Task: estimate the DFT-PBEsol result for LuYSc2O6 (P4/mmm).
Answer: volume 12.4 Å³ per atom

Task: estimate the DFT-PBEsol result for ordered Hf0.25Ti0.75Si (Pm) (+0.5% biaxial strain in the (001) plane).
Answer: volume 15.2 Å³ per atom

Q: What does DFT-r2SCAN give for spinel trizirconium tetranitride?
A: The volume is 13.6 Å³ per atom.
When Zr3N4 (I-43d) is measured, the volume is 10.94 Å³/atom (diffraction).

Q: What does PET-OMAD-S (machine-learned potential) give for GeSiCSn (Pmm2) (at 4.5 GPa)?
A: The volume is 17.3 Å³ per atom.

Q: What does DFT-PBEsol give for disilicon dinitride oxide (Si2N2O) (I4/mmm) (at 4.5 GPa)?
A: The volume is 10.7 Å³ per atom.
Experimentally, Si2N2O (Cmc21) at ambient pressure has a volume of 11.76 Å³/atom (diffraction).

Q: What does DFT-PBEsol give for ordered Ga0.75Al0.25N (P3m1)?
A: The volume is 11.1 Å³ per atom.

Task: estimate the SevenNet-0 (machine-learned potential) result for Sc3Al2N5 (R-3m) (+2% biaxial strain in the (11-20) plane).
Answer: volume 10.5 Å³ per atom

Task: estimate the vdW-DF-cx result for HfGeSi2O8 (Imm2).
Answer: volume 9.5 Å³ per atom